Rb2Hf3OF12 (R-3m): theory against experiment

Volume. Calculations give 14.15 Å³/atom with r²SCAN. Experiment gives 14.17 Å³/atom (diffraction).